Calculated properties

CuInSe2 [R3m, No. 160] was studied in PET-OMat-S (machine-learned potential), where its C44 equals 14.14 GPa. Within MACE-MPA-0 (machine-learned potential), ScLaBiFeO6 [R3, No. 146] (remark: not the ground state) is found to have a C44 of 51.60 GPa, a largest normal-mode wavenumber at the simulation cell's Brillouin-zone center of 602.2 cm^-1, an alloy formation enthalpy from the R3 parent compounds ScBi2FeO6 and ScLa2FeO6 of 19.43 meV atom⁻¹, a VRH Poisson's ratio of 0.294, a polycrystalline longitudinal elastic wave velocity v_l of 5.169 km/s and an isotropic aggregate V_S of 2.790 km/s. Within SevenNet-0+D3(BJ) (machine-learned potential), InGaSSe [R3m] is found to have a C44 of 7.69 GPa. Within rigid-ion Morse (force field), anatase-type SnO2 is found to have a C44 of 42.25 GPa, a VRH Poisson's ratio of 0.324, a polycrystalline longitudinal elastic wave velocity v_l of 6.390 km/s, an isotropic aggregate V_S of 3.261 km/s and a Debye characteristic temperature from elastic data of 460.0 K. In the lab, SnO2 (P42/mnm) shows a Debye temperature of 555 K (single crystal, from elastic constants, from ultrasonic elastic constants). In the lab, SnO2 (rutile, P42/mnm) shows a Poisson's ratio of 0.294 (298 K, Hill average from single-crystal constants, ultrasonic pulse), a longitudinal speed of sound of 7.062 km/s (298 K, Hill average from single-crystal constants, ultrasonic pulse) and a transverse speed of sound of 3.84 km/s. Within PET-MAD-S 1.6 (machine-learned potential), SnCuPF [P4/mmm, No. 123] is found to have a C44 of 18.69 GPa and a VRH Poisson's ratio of 0.292. TiRuO4 [P-42_1m, No. 113] was studied in MACE-MPA-0 (machine-learned potential), where its C44 equals 76.66 GPa and its VRH Poisson's ratio equals 0.356. CoPtSi4 [R-3m, No. 166] was studied in MACE-MPA-0 (machine-learned potential), where its C44 equals 44.00 GPa. MgSnAs2 [R3m, No. 160] was studied in SevenNet-l3i5 (machine-learned potential), where its C44 equals 10.77 GPa. Within PET-MAD-S 1.6 (machine-learned potential), ordered In0.25Ga0.75As0.5Sb0.5 [P3m1, No. 156] is found to have a C44 of 24.50 GPa, a VRH Poisson's ratio of 0.266, a theoretical Vickers hardness (H_v, empirical model) of 4.375 GPa, a polycrystalline longitudinal elastic wave velocity v_l of 4.082 km/s, an isotropic aggregate V_S of 2.304 km/s and a Debye characteristic temperature from elastic data of 253.5 K. Within SevenNet-l3i5 (machine-learned potential), Ca2Y2CAs2 [P-6m2] is found to have a C44 of 28.10 GPa and a VRH Poisson's ratio of 0.343. MnFe2Co [P4mm] was studied in MACE-MPA-0 (machine-learned potential), where its C44 equals 126.7 GPa, its VRH Poisson's ratio equals 0.273, its polycrystalline longitudinal elastic wave velocity v_l equals 5.809 km/s, its isotropic aggregate V_S equals 3.248 km/s and its Debye characteristic temperature from elastic data equals 474.2 K. Within PBEsol, CeNiAs [P6_3/mmc, No. 194] is found to have a C44 of 59.25 GPa, a maximum local spin moment of 0.587 μ_B, a VRH Poisson's ratio of 0.298, a polycrystalline longitudinal elastic wave velocity v_l of 4.786 km/s, an isotropic aggregate V_S of 2.565 km/s and a Debye characteristic temperature from elastic data of 322.4 K. Within PET-OMat-S (machine-learned potential), YbTlSSe [R3m, No. 160] (remark: doubtful: it relaxed to a cell whose proportions differ from the given one's by over 8%) is found to have a C44 of 22.95 GPa, a VRH Poisson's ratio of 0.250, a polycrystalline longitudinal elastic wave velocity v_l of 3.157 km/s, an isotropic aggregate V_S of 1.822 km/s and a Debye characteristic temperature from elastic data of 200.2 K. ordered Cd0.375Hg0.125Zn0.5Se [R3m, No. 160] was studied in MACE-MPA-0 (machine-learned potential), where its C44 equals 14.61 GPa, its largest normal-mode wavenumber at the simulation cell's Brillouin-zone center equals 192.9 cm^-1, its alloy formation enthalpy from the R3m parent compounds CdZnSe2 and HgZnSe2 equals 0.251 meV atom⁻¹, its VRH Poisson's ratio equals 0.336, its polycrystalline longitudinal elastic wave velocity v_l equals 3.533 km/s and its isotropic aggregate V_S equals 1.758 km/s. ordered GaS0.5Se0.5 [P-6m2, No. 187] was studied in r²SCAN+D3(BJ), where its C44 equals 9.15 GPa and its VRH Poisson's ratio equals 0.242. Within PET-OMat-S+D3(BJ) (machine-learned potential), BiSb3Se2Te4 [R3m, No. 160] is found to have a C44 of 23.05 GPa.